Simulation summary

C [R-3m, No. 166] | GFN1-xTB (tight binding) | volume 8.7 Å³/atom; vs lab value: C (Fd-3m): volume = 5.67 Å³/atom (313 K, diffraction)
Ga4As3Sb [I-42m, No. 121] | PBEsol | volume 24.1 Å³/atom
AlPtTi2 [I4/mmm, No. 139] | PET-OMat-S (machine-learned potential) | formation energy -0.69 eV/atom
Pt [Fm-3m] | RPBE | density of states within about 0.2 eV of the Fermi level 1.766 states/eV per atom | mean Fermi velocity 4.354 10⁵ m/s | Drude plasma energy (mean over directions) 8.866 eV | resistivity times mean free path, ρλ (mean over directions) 3.454 10⁻¹⁶ Ω m²; vs lab value: plasma energy = 6.6 eV (300 K, infrared Drude fit)